Formula  Symmetry  Theory  Mean atomic volume [Å^3/atom]  experiment
monoclinic yttrium manganese gallium oxide Y₁₁MnGa₂₀O₄₈  C2, No. 5  r²SCANh  11  -
monoclinic Lu₄Sc₂Hf₄C₈Bi  P2/m, No. 10  r²SCAN  16  -
tetragonal potassium iridium oxide K₃IrO₄  I4/mmm, No. 139  r²SCAN  18  -
monoclinic TiMoN₄H₂  Pm, No. 6  r²SCAN+rVV10  10  -
Sc5SiS4  I4/m  r²SCAN  18  -
cubic strontium carbide SrC₂  Pa3̄, No. 205  r²SCAN  20  SrC2 (I4/mmm): volume 19.09 Å³/atom (diffraction)
BaPdS  I4/mmm  r²SCAN  29  -
monoclinic tin tantalum oxide Sn₃Ta₅O₁₅  Cm, No. 8  r²SCAN  14  -
orthorhombic calcium osmium oxide Ca₁₅OsO₁₆  Cmmm, No. 65  r²SCAN  13  -
monoclinic palladium chromium oxide PdCr₂O₆  P2/m, No. 10  r²SCAN  10  -
orthorhombic iron copper silicide Fe₁₃Cu₂Si₄  Cmmm, No. 65  r²SCAN  11  -
HfNi  Pmma  r²SCAN  16  -